Calculated properties

MS-B86bl run on RhPb2 (space group No. 140) finished: V/N = 22.0 Å^3/atom; vs experiment: volume = 21.64 Å³/atom (diffraction)